{"formula": "intermetallic Sc2CoRh", "sg": "Fm-3m, No. 225", "xc": "DFT (r2SCAN)", "highest magnetic moment on any atom [μ_B]": 1.28, "saturation magnetisation μ_0M_s [T]": 0.00, "abs((N_↑ − N_↓)/(N_↑ + N_↓)) at EF [%]": 0.0, "min(E_non-FM) − EFM [meV per magnetic atom]": -47.5}
{"formula": "Cs3NiO4", "sg": "P-1, No. 2", "xc": "r2SCAN+U", "remark": "the magnetic order is undecided", "highest magnetic moment on any atom [μ_B]": 0.73, "saturation magnetisation μ_0M_s [T]": 0.07, "abs((N_↑ − N_↓)/(N_↑ + N_↓)) at EF [%]": 100, "min(E_non-FM) − EFM [meV per magnetic atom]": 2}
{"formula": "Sr3MgCoO6", "sg": "R-3c", "xc": "r2SCAN+U", "highest magnetic moment on any atom [μ_B]": 1.06, "saturation magnetisation μ_0M_s [T]": 0.00, "min(E_non-FM) − EFM [meV per magnetic atom]": -1}
{"formula": "rutile NiF2", "sg": "P42/mnm", "xc": "DFT (r2SCAN)", "highest magnetic moment on any atom [μ_B]": 1.71, "saturation magnetisation μ_0M_s [T]": 0.00, "min(E_non-FM) − EFM [meV per magnetic atom]": -31.3, "experiment": "ordered moment = 2 μB (rutile, for Ni)"}
{"formula": "manganese(II) oxide", "sg": "Iba2, No. 45", "xc": "r2SCAN+U", "highest magnetic moment on any atom [μ_B]": 4.00, "saturation magnetisation μ_0M_s [T]": 0.00, "min(E_non-FM) − EFM [meV per magnetic atom]": -115, "experiment": "MnO (Fm-3m): ordered moment = 5 μB (for Mn, neutron diffraction)"}
{"formula": "intermetallic LuMn6GaSn5", "sg": "P-6m2, No. 187", "xc": "DFT (r2SCAN)", "highest magnetic moment on any atom [μ_B]": 3.64, "saturation magnetisation μ_0M_s [T]": 0.00, "abs((N_↑ − N_↓)/(N_↑ + N_↓)) at EF [%]": 0.0, "min(E_non-FM) − EFM [meV per magnetic atom]": -28}
{"formula": "calcium chromium fluoride CaCrF5", "sg": "C2/c, No. 15", "xc": "r2SCAN+U+rVV10", "highest magnetic moment on any atom [μ_B]": 2.37, "saturation magnetisation μ_0M_s [T]": 0.00, "min(E_non-FM) − EFM [meV per magnetic atom]": -2}
{"formula": "LiFeO2", "sg": "Fd-3m", "xc": "r2SCAN+U", "highest magnetic moment on any atom [μ_B]": 4.01, "saturation magnetisation μ_0M_s [T]": 1.59, "experiment": "LiFeO2 (tetragonal, I41/amd): ordered moment = 4.5 μB (for Fe, 77 K)"}
{"formula": "NiCoO2", "sg": "P4/mmm", "xc": "r2SCAN+U", "highest magnetic moment on any atom [μ_B]": 2.58, "saturation magnetisation μ_0M_s [T]": 0.00, "min(E_non-FM) − EFM [meV per magnetic atom]": -88}
{"formula": "barium lanthanum osmium oxide Ba2LaOsO6", "sg": "R-3, No. 148", "xc": "hybrid DFT (HSE06)", "highest magnetic moment on any atom [μ_B]": 1.44, "saturation magnetisation μ_0M_s [T]": 0.00, "min(E_non-FM) − EFM [meV per magnetic atom]": -32}
{"formula": "lithium palladium ruthenium fluoride LiPdRuF6", "sg": "P312, No. 149", "xc": "r2SCAN+rVV10", "highest magnetic moment on any atom [μ_B]": 1.32, "saturation magnetisation μ_0M_s [T]": 0.00, "min(E_non-FM) − EFM [meV per magnetic atom]": -2}
{"formula": "Ni2WSi", "sg": "P3m1", "xc": "DFT (r2SCAN)", "highest magnetic moment on any atom [μ_B]": 0.38, "saturation magnetisation μ_0M_s [T]": 0.13, "abs((N_↑ − N_↓)/(N_↑ + N_↓)) at EF [%]": 20, "min(E_non-FM) − EFM [meV per magnetic atom]": 1}
{"formula": "VSiF6", "sg": "Fm-3m, No. 225", "xc": "DFT (r2SCAN)", "highest magnetic moment on any atom [μ_B]": 2.30, "saturation magnetisation μ_0M_s [T]": 0.00, "min(E_non-FM) − EFM [meV per magnetic atom]": -1}
{"formula": "intermetallic FeRh3PdAl3", "sg": "R-3m, No. 166", "xc": "DFT (r2SCAN)", "highest magnetic moment on any atom [μ_B]": 3.29, "saturation magnetisation μ_0M_s [T]": 0.00, "abs((N_↑ − N_↓)/(N_↑ + N_↓)) at EF [%]": 0.0, "min(E_non-FM) − EFM [meV per magnetic atom]": -58.7}
{"formula": "lithium manganese iron phosphide LiMn3Fe3P4", "sg": "P-6m2, No. 187", "xc": "DFT (PBE)", "highest magnetic moment on any atom [μ_B]": 2.04, "saturation magnetisation μ_0M_s [T]": 0.75, "abs((N_↑ − N_↓)/(N_↑ + N_↓)) at EF [%]": 9, "min(E_non-FM) − EFM [meV per magnetic atom]": 4}
{"formula": "CaFe2O4", "sg": "R-3m", "xc": "DFT (r2SCAN)", "highest magnetic moment on any atom [μ_B]": 3.56, "saturation magnetisation μ_0M_s [T]": 0.00, "min(E_non-FM) − EFM [meV per magnetic atom]": -183.6, "experiment": "CaFe2O4 (Pnma): ordered moment = 4 μB (for Fe, 4.2 K)"}
{"formula": "barium neodymium vanadium oxide BaNdV2O6", "sg": "Fm-3m, No. 225", "xc": "DFT (PBE)", "remark": "4f moments left out", "highest magnetic moment on any atom [μ_B]": 0.89, "saturation magnetisation μ_0M_s [T]": 0.00, "abs((N_↑ − N_↓)/(N_↑ + N_↓)) at EF [%]": 0.0, "min(E_non-FM) − EFM [meV per magnetic atom]": -73}
{"formula": "intermetallic Eu2Au2Cd", "sg": "Immm, No. 71", "xc": "DFT (r2SCAN)", "highest magnetic moment on any atom [μ_B]": 6.86, "saturation magnetisation μ_0M_s [T]": 1.30, "abs((N_↑ − N_↓)/(N_↑ + N_↓)) at EF [%]": 48, "min(E_non-FM) − EFM [meV per magnetic atom]": 13}
{"formula": "vanadium(II) chloride", "sg": "C2/c, No. 15", "xc": "r2SCAN+U", "highest magnetic moment on any atom [μ_B]": 2.45, "saturation magnetisation μ_0M_s [T]": 0.00, "min(E_non-FM) − EFM [meV per magnetic atom]": -87.6}
{"formula": "monoclinic ferric arsenate", "xc": "r2SCAN+U", "highest magnetic moment on any atom [μ_B]": 3.90, "saturation magnetisation μ_0M_s [T]": 0.00, "min(E_non-FM) − EFM [meV per magnetic atom]": -34, "experiment": "ordered moment = 4.01 μB (for Fe, 4.2 K, time-of-flight neutron powder diffraction)"}
{"formula": "actinium cobalt neptunium oxide Ac2CoNpO6", "sg": "P21/c, No. 14", "xc": "DFT (r2SCAN)", "remark": "the magnetic order is undecided", "highest magnetic moment on any atom [μ_B]": 2.62, "saturation magnetisation μ_0M_s [T]": 0.47, "min(E_non-FM) − EFM [meV per magnetic atom]": 0.0}
{"formula": "gadolinium palladium phosphide Gd3Pd7P4", "sg": "C2/m, No. 12", "xc": "DFT (r2SCAN)", "remark": "the magnetic order is undecided", "highest magnetic moment on any atom [μ_B]": 7.04, "saturation magnetisation μ_0M_s [T]": 0.00, "abs((N_↑ − N_↓)/(N_↑ + N_↓)) at EF [%]": 0.0, "min(E_non-FM) − EFM [meV per magnetic atom]": -3}
{"formula": "LiSrFeF6", "sg": "P21/c", "xc": "r2SCAN+U", "remark": "the magnetic order is undecided", "highest magnetic moment on any atom [μ_B]": 4.06, "saturation magnetisation μ_0M_s [T]": 0.00, "min(E_non-FM) − EFM [meV per magnetic atom]": 0.0}
{"formula": "FeO", "sg": "P-4m2", "xc": "r2SCAN+U", "highest magnetic moment on any atom [μ_B]": 3.45, "saturation magnetisation μ_0M_s [T]": 0.00, "min(E_non-FM) − EFM [meV per magnetic atom]": -81, "experiment": "FeO (Fm-3m): ordered moment = 4.03 μB (for Fe, for the composition Fe₀.₉₉O, at 8 K, by neutron diffraction, on a powder)"}
{"formula": "intermetallic Ca2MgNi2", "sg": "P4/mbm, No. 127", "xc": "DFT (r2SCAN)", "highest magnetic moment on any atom [μ_B]": 0.11, "saturation magnetisation μ_0M_s [T]": 0.02, "abs((N_↑ − N_↓)/(N_↑ + N_↓)) at EF [%]": 13, "min(E_non-FM) − EFM [meV per magnetic atom]": 0.0}
{"formula": "lithium chromium niobium oxide Li2CrNbO4", "sg": "P63/mmc, No. 194", "xc": "DFT (r2SCAN)", "highest magnetic moment on any atom [μ_B]": 2.38, "saturation magnetisation μ_0M_s [T]": 0.00, "min(E_non-FM) − EFM [meV per magnetic atom]": -57.9}
{"formula": "AgPdCrF6", "sg": "Cm", "xc": "r2SCAN+U", "highest magnetic moment on any atom [μ_B]": 2.40, "saturation magnetisation μ_0M_s [T]": 0.00, "min(E_non-FM) − EFM [meV per magnetic atom]": -2}
{"formula": "intermetallic CoGa2", "sg": "P4/mmm, No. 123", "xc": "DFT (r2SCAN)", "highest magnetic moment on any atom [μ_B]": 0.07, "saturation magnetisation μ_0M_s [T]": 0.02, "abs((N_↑ − N_↓)/(N_↑ + N_↓)) at EF [%]": 4, "min(E_non-FM) − EFM [meV per magnetic atom]": 0.0}
{"formula": "nickel iron chloride NiFeCl4", "sg": "Imma, No. 74", "xc": "DFT (PBE)", "highest magnetic moment on any atom [μ_B]": 3.53, "saturation magnetisation μ_0M_s [T]": 0.54, "abs((N_↑ − N_↓)/(N_↑ + N_↓)) at EF [%]": 100, "min(E_non-FM) − EFM [meV per magnetic atom]": 6}
{"formula": "RbVF4", "sg": "P4/mbm", "xc": "r2SCAN+U", "remark": "the magnetic order is undecided", "highest magnetic moment on any atom [μ_B]": 1.52, "saturation magnetisation μ_0M_s [T]": 0.25, "min(E_non-FM) − EFM [meV per magnetic atom]": 0.0}
{"formula": "manganese diselenide", "sg": "Pnnm, No. 58", "xc": "r2SCAN+rVV10", "highest magnetic moment on any atom [μ_B]": 4.27, "saturation magnetisation μ_0M_s [T]": 0.00, "min(E_non-FM) − EFM [meV per magnetic atom]": -40, "experiment": "MnSe2 (P-3m1): saturation moment per atom = 1.3 μB (monolayer, film, approximate, MBE-grown on GaSe-seeded GaAs); MnSe2 (pyrite, Pa-3): ordered moment = 5 μB (for Mn)"}
{"formula": "cobalt aluminum silicide Co3Al2Si", "sg": "P-3m1, No. 164", "xc": "DFT (PBE)", "highest magnetic moment on any atom [μ_B]": 0.51, "saturation magnetisation μ_0M_s [T]": 0.22, "abs((N_↑ − N_↓)/(N_↑ + N_↓)) at EF [%]": 67, "min(E_non-FM) − EFM [meV per magnetic atom]": 21}